Formula & Symmetry & Case & experiment & Functional & Average volume per atom [A^3/atom] \\
\hline
Ge3Te4 & R-3m & - & - & vdW-DF3-opt1 & 27.1 \\
CdZn2Te3 & Cc & - & - & PBEsol & 29.8 \\
Mg$_2$Zn$_3$S$_2$Te$_3$ & Imm2 & - & - & MACE-MPA-0 (machine-learned potential) & 27.3 \\
Pb$_2$Ge$_3$C & Cm & - & - & LDA & 22.3 \\
CaTiN$_2$ & Pmmn & - & volume 13.41 Å³/atom (293 K, diffraction) & PET-OMAD-S (machine-learned potential) & 13.0 \\
CsRb$_3$Se$_2$ & P$\bar{4}$m2 & - & - & PBEsol & 43.4 \\
P$_2$Se & P2$_1$/m & - & - & LDA & 19.7 \\
Ba$_2$SrAl$_2$AsP$_3$ & Cm & - & - & r2SCAN & 26.9 \\
CaC2 & P42/mnm & - & CaC2 (P-1): volume 16.32 Å³/atom (diffraction) & LDA & 16.1 \\
MgPbC$_4$N$_4$S$_4$ & I$\bar{4}$ & - & - & PBEsol & 19.6 \\
Rb$_2$AuH$_5$ & I4mm & (001) in-plane biaxial strain of +3.6% & - & r2SCAN & 20.6 \\
ScNi$_4$Ga & Cmmm & - & - & r2SCAN & 13.0 \\